First-principles data

CuZnS2 in P-4m2 (+2% biaxial strain in the (110) plane, other dimensions held) was studied in DFT (PBE), where its near-Fermi-level density of states (DOS, window half-width ≈ 0.2 eV) equals 0.700 states/eV per atom, its mean carrier speed at the Fermi energy equals 3.077 10⁵ m/s, its ΔE vs. the undeformed cell equals 6.838 meV per atom and its average in-plane normal stress (+ tensile, − compressive) equals 2.897 GPa. Within DFT-LDA, Ca1 Mn2 Sb2 in P-3m1, #164 (at 6 gigapascals) is found to have a largest on-site spin moment of 3.505 μB. In experiments on Ca1 Mn2 Sb2 (P-3m1) at ambient pressure, the ordered moment is 3.4 μB (for Mn, neutron diffraction).